Simulation summary

PET-MAD-S 1.6 (machine-learned potential) gives magnesium silicon nitride in P-6m2 a volume per atom of 13.4 Å³/atom.
rigid-ion Morse (force field) gives scheelite-type zirconium orthogermanate a volume per atom of 10.5 Å³/atom. Measurements on it find a volume of 10.41 Å³/atom (diffraction).
PBE+SOC gives tausonite (strontium titanium trioxide) a volume per atom of 12.2 Å³/atom. In the lab, it shows a volume of 11.85 Å³/atom (diffraction).
r²SCAN+D3(BJ) predicts that TaWMoS6 in P3m1 has a volume per atom of 18.3 Å³/atom.
PBE+U predicts that Mg3TlNiO6 in R-3c has a volume per atom of 11.3 Å³/atom.
GFN1-xTB (tight binding) predicts that SnC$_8$Si in P1 (80% unlike-species pairs, P1 ordering) has a volume per atom of 7.9 Å³/atom.
PBE gives HfZrTa2O8 in P-4m2 a volume per atom of 11.0 Å³/atom.
LDA gives GeSb$_2$Se$_4$ in I-4m2 a volume per atom of 24.8 Å³/atom.
SevenNet-0 (machine-learned potential) gives Ti$_2$N$_2$O in Cmc2$_1$ a volume per atom of 16.5 Å³/atom.
AM05 predicts that C$_4$Si in R-3m has a volume per atom of 7.5 Å³/atom.
PBEsol predicts that silicon(IV) oxide in Pna2$_1$ (uniaxial strain ∥ [001]: +1.6%) has a volume per atom of 15.3 Å³/atom. Experimentally, unstrained SiO2 (P3221) has a volume of 12.56 Å³/atom (298 K, diffraction).
PBEsol predicts that In$_2$AuBi in F-43m has a volume per atom of 24.3 Å³/atom.